DFT results

Crystal; Space group; Case; Functional; Remark; Mean atomic volume [Å³ per atom]; measured
Ge₃PbS₄; Pm; -; r2SCAN+rVV10; -; 22.1; -
N₃Nb₂Ti; P3̄m1; -; optB88-vdW; -; 10.4; -
cubic SrTiO3; Pm-3m; +0.8% uniaxial strain along [111]; PET-OMAD-S (machine-learned potential); -; 11.8; unstrained SrTiO3 (Pm-3m): volume = 11.85 Å³/atom (diffraction)
β-Sn3N4; P63/m; -; DFT (LDA); -; 16.2; -
F₃Li₂Na; Immm; at a pressure of 6 GPa; DFT-PBEsol; -; 8.9; -
magnesium tin nitride; P3m1; -3% (0001) biaxial strain; WC; -; 13.9; -
manganese monotelluride; P6₃/mmc; -; PET-OMat-S (machine-learned potential); not the ground state; 23.7; MnTe (Fm-3m): volume = 26.73 Å³/atom (diffraction)
MoNTi; R3m; -; DFT (LDA); -; 11.8; -